At the r²SCAN level, a neutral vacant vanadium site (Va_V) in C3NTi2V2 (R-3m) (simulation box of 32 atoms) shows a D(E) averaged from about 0.4 eV below to about 0.4 eV above EF of 0.309 states/eV per atom. According to AM05, La substituting for Ba (10-fold site) in Ba2V3O9 (P21) (1 in 4) (remark: doubtful: it includes the strain energy of another functional's geometry) has a substitution energy of -1.13 eV. According to r²SCAN+rVV10, a neutral O self-interstitial (O_i) in K3NiO2 (P42/mnm) (simulation box of 24 atoms) has a theoretical max. energy gap near EF of 0.555 eV and a theoretical electronic gap between occupied and empty levels of 0.000 eV. At the HSE06 level, the (11-20) surface of SrZnO2 (R-3m) (3.8 Å film) shows a theoretical direct gap Eg,dir of 4.390 eV. In the lab, SrZnO2 (Pnma) shows a band gap of 3.95 eV (nanostructure, optical absorption edge). At the PBEsol level, AgS2(001) surface (Pa-3) (6.1 Å thick layer) shows a D(E) averaged from about 0.2 eV below to about 0.2 eV above EF of 0.761 states/eV per atom. According to r²SCAN, a neutral Ti antisite on the Cu site (Ti_Cu) in Cu4Hf2Si4Ti (C2/m) (33-atom simulation cell, with respect to the elemental phases) has a ΔEf of 0.66 eV. At the rev-vdW-DF2 level, Cl4Cs2Mg (I4/mmm) (remark: doubtful: it includes the strain energy of another functional's geometry) shows a formation enthalpy of -2.17 eV atom⁻¹. According to PET-MAD-S 1.6 (machine-learned potential), In2Ga2BNP4 (Cm) has a formation enthalpy of -0.22 eV atom⁻¹. At the r²SCAN level, AlKS2 (C2/c) shows a theoretical energy band gap of 4.07 eV. According to SG4, Pb substituting for Ga in In2GaP2Sb (Imm2) (1 in 5) (remark: doubtful: it includes the strain energy of another functional's geometry) has a substitution energy of 1.74 eV. According to rMS-RPBEl, Mn on the Sn site (Mn_Sn) in Sb2SnTe4 (R-3m) (1/4 substitution) has a M_tot per cell of 4.999 μ_B and a maximum site-projected spin moment of 4.325 μ_B. According to PBEsol, V substituting for Hf in HfTiNi2Ge4 (P4mm) (1 in 4) has a D(E) averaged from about 0.4 eV below to about 0.4 eV above EF of 0.674 states/eV per atom.